PET-OMat-S (machine-learned potential) run on NbPt [Pnma, No. 62] finished: volume = 16.9 Å³ per atom
hybrid DFT (HSE06) run on Cs2LiYI6 [Fm-3m, No. 225], -1% [110] uniaxial strain finished: volume = 43.3 Å³ per atom
optPBE-vdW run on alpha-PbO2 finished: volume = 14.5 Å³ per atom [experiment: volume 13.49 Å³/atom (diffraction)]
rev-vdW-DF2 run on N [Cmcm, No. 63] finished: volume = 20.6 Å³ per atom
hybrid DFT (HSE06) run on Fr2HfH6 [P-3m1, No. 164] finished: volume = 21.3 Å³ per atom
DFT (PBEsol) run on Mg4ZrAg5 [P4/mmm], -1% biaxial strain in the (110) plane finished: volume = 17.7 Å³ per atom
DFT (r2SCAN) run on CoIn2 [Fddd, No. 70], +1.5% [001] uniaxial strain finished: volume = 18.2 Å³ per atom [experiment: unstrained CoIn2 (Fddd): volume 18.46 Å³/atom (diffraction)]
DFT (r2SCAN) run on Co15AgSn4 [P4/mmm, No. 123] (remark: doubtful) finished: volume = 13.2 Å³ per atom
DFT (PBEsol) run on Ca2PdCuP2 [P-6m2, No. 187] finished: volume = 18.8 Å³ per atom
DFT (PBEsol) run on tetragonal YC2 [I4/mmm] finished: volume = 13.4 Å³ per atom [experiment: volume 13.95 Å³/atom (diffraction)]
HISS run on Pd2Ga [C2/m, No. 12] finished: volume = 14.7 Å³ per atom [experiment: Pd2Ga (Pnma): volume 14.54 Å³/atom (diffraction)]
B1WC run on AgAlSiTe4 [I-4, No. 82], +2.4% [001] uniaxial strain finished: volume = 29.6 Å³ per atom
EAM (force field) run on Ta6W5Co [Immm, No. 71] finished: volume = 16.5 Å³ per atom
DFT (r2SCAN) run on Bi2Ir2O7 [Fd-3m, No. 227], +0.8% [111] uniaxial strain finished: volume = 12.7 Å³ per atom
MACE-MPA-0 (machine-learned potential) run on CoNi2Ga [P4/mmm, No. 123] finished: volume = 11.5 Å³ per atom
DFT (PBEsol) run on MnCo2Ni5 [Cmmm] finished: volume = 10.6 Å³ per atom